First-principles data

crystal & symmetry & case & experiment & method & remark & result \\
\hline
Pd₅Ni & P4/mmm & (1 0 1)-oriented surface, 10.6 Å slab & - & r2SCAN & - & electronic DOS in a window of about ±0.2 eV centered on the Fermi energy 1.019 states/eV per atom; spin polarisation near the Fermi level -55.53 %; largest atomic spin magnetic moment 1.243 μB \\
TaSiP & - & (100) film, about 8 Å thick (on the ordered crystal's own axes), with W for the outermost Ta & - & LDA & - & electronic DOS in a window of about ±0.2 eV centered on the Fermi energy 0.230 states/eV per atom \\
NiGe & P4/nmm & - & - & r2SCAN+rVV10 & - & electronic DOS in a window of about ±0.2 eV centered on the Fermi energy 0.291 states/eV per atom; Fermi-surface average of v_F 6.392 10⁵ m/s \\
Hf₄SnGe & P4/mcc & (1 0 1)-oriented surface, 4.2 Å slab & - & HSE06 & - & electronic DOS in a window of about ±0.2 eV centered on the Fermi energy 0.783 states/eV per atom \\
Nb₅Ir₄Pd & P4/mmm & (1 1 0)-oriented surface, 8.0 Å slab & - & HSE06 & - & electronic DOS in a window of about ±0.2 eV centered on the Fermi energy 0.648 states/eV per atom \\
YCu2Ga2 & P4/nmm & (100) surface, 4.0 Å film & - & HSE06 & - & electronic DOS in a window of about ±0.2 eV centered on the Fermi energy 0.566 states/eV per atom \\
MgY₃Pd₂CuAl₂ & Amm2 & (0 1 0)-oriented surface, 12.3 Å slab & - & r2SCAN & - & electronic DOS in a window of about ±0.2 eV centered on the Fermi energy 0.609 states/eV per atom \\
NiAu₂Sn₄ & C2/m & (0 0 1)-oriented surface, 5.8 Å slab & - & PBEsol & doubtful & electronic DOS in a window of about ±0.2 eV centered on the Fermi energy 0.582 states/eV per atom \\
Pd₂NiGe₄ & R3̄m & (112̄0)-oriented surface, 7.7 Å slab & - & PBEsol & - & electronic DOS in a window of about ±0.2 eV centered on the Fermi energy 0.438 states/eV per atom \\
HoTiGe & P4/nmm & - & ordered moment 10 μB (for Ho, at 2 K, by neutron diffraction, on a powder) & WC & - & electronic DOS in a window of about ±0.2 eV centered on the Fermi energy 6.144 states/eV per atom; spin polarisation near the Fermi level -85.06 %; largest atomic spin magnetic moment 3.633 μB \\
Pd₈GaGe₂ & Immm & (0 0 1)-oriented surface, 11.6 Å slab & - & r2SCAN+SOC & - & electronic DOS in a window of about ±0.2 eV centered on the Fermi energy 0.411 states/eV per atom \\
VW4Si3 & I4/mcm & (101) surface, 6.4 Å film & - & PBEsol & - & electronic DOS in a window of about ±0.2 eV centered on the Fermi energy 0.779 states/eV per atom \\
Ni₃Ge & - & (100) surface slab, thickness ~9 Å, Pd replacing the outermost Ni atoms & - & r2SCAN & - & electronic DOS in a window of about ±0.2 eV centered on the Fermi energy 0.568 states/eV per atom \\
Pd₂B & Pnnm & (1 1 0)-oriented surface, 10.4 Å slab & - & PBEsol & - & electronic DOS in a window of about ±0.2 eV centered on the Fermi energy 0.283 states/eV per atom \\
Ti2V2C3 & C2/m & (010) surface, 4.5 Å film & - & PBEsol & - & electronic DOS in a window of about ±0.2 eV centered on the Fermi energy 0.695 states/eV per atom \\
Sc₃Ru₂Al & P4/mmm & (1 0 1)-oriented surface, 12.3 Å slab & - & rev-vdW-DF2 & - & electronic DOS in a window of about ±0.2 eV centered on the Fermi energy 0.695 states/eV per atom \\
La2Y3 & R-3m & (10-11) surface, 9.3 Å film & - & r2SCAN+SOC & - & electronic DOS in a window of about ±0.2 eV centered on the Fermi energy 1.678 states/eV per atom \\
AlBiS2 & R-3m & (11-20) surface, 8.7 Å film & - & PBEsol & - & electronic DOS in a window of about ±0.2 eV centered on the Fermi energy 0.222 states/eV per atom \\
Nb2Rh & I4/mcm & (100) surface, 6.2 Å film & - & r2SCAN+SOC & - & electronic DOS in a window of about ±0.2 eV centered on the Fermi energy 1.265 states/eV per atom \\
ScTi₂N₂ & Immm & (1 0 0)-oriented surface, 9.3 Å slab & - & vdW-DF2 & - & electronic DOS in a window of about ±0.2 eV centered on the Fermi energy 0.790 states/eV per atom \\
Ca₃Pt₂In₃ & P6̄2m & (101̄0)-oriented surface, 12.7 Å slab & - & PBEsol & doubtful & electronic DOS in a window of about ±0.2 eV centered on the Fermi energy 0.528 states/eV per atom \\
TaNb₆Mo₂ & C2/m & (1 0 0)-oriented surface, 4.9 Å slab & - & HSE06 & - & electronic DOS in a window of about ±0.2 eV centered on the Fermi energy 0.613 states/eV per atom \\
damiaoite (PtIn₂) & - & - & - & r2SCAN+SOC & - & electronic DOS in a window of about ±0.2 eV centered on the Fermi energy 0.370 states/eV per atom; Fermi-surface average of v_F 11.33 10⁵ m/s \\
YNiSiN & P4/nmm & (1 0 0)-oriented surface, 3.6 Å slab & - & r2SCAN & - & electronic DOS in a window of about ±0.2 eV centered on the Fermi energy 0.264 states/eV per atom \\
Mo₃IrPt₂ & P2/m & (1 0 0)-oriented surface, 14.6 Å slab & - & r2SCAN & - & electronic DOS in a window of about ±0.2 eV centered on the Fermi energy 0.671 states/eV per atom \\
YPdNiIn & - & (110) surface slab, thickness ~9 Å, Pb replacing the outermost In atoms & - & r2SCAN & - & electronic DOS in a window of about ±0.2 eV centered on the Fermi energy 0.652 states/eV per atom \\
W₃Cr & Fm3̄m & (1 1 0)-oriented surface, 6.5 Å slab & - & r2SCAN & doubtful & electronic DOS in a window of about ±0.2 eV centered on the Fermi energy 0.898 states/eV per atom \\
Cu₅In & Cmmm & - & - & r2SCAN+SOC & - & electronic DOS in a window of about ±0.2 eV centered on the Fermi energy 0.304 states/eV per atom \\
Mg₃PdAl₃Ge₂ & P6̄2m & (101̄0)-oriented surface, 5.8 Å slab & - & r2SCAN & - & electronic DOS in a window of about ±0.2 eV centered on the Fermi energy 0.317 states/eV per atom \\
Sc₂Cu₂Sn & P4/mbm & - & - & r2SCAN+SOC & - & electronic DOS in a window of about ±0.2 eV centered on the Fermi energy 0.415 states/eV per atom \\
Heusler VNi₂Al & - & (1 1 0)-oriented surface, 8.1 Å slab & - & r2SCAN & - & electronic DOS in a window of about ±0.2 eV centered on the Fermi energy 0.922 states/eV per atom \\
Zr₂V₃Ir & P6₃/mmc & (101̄0)-oriented surface, 8.9 Å slab & - & HSE12s & - & electronic DOS in a window of about ±0.2 eV centered on the Fermi energy 0.881 states/eV per atom \\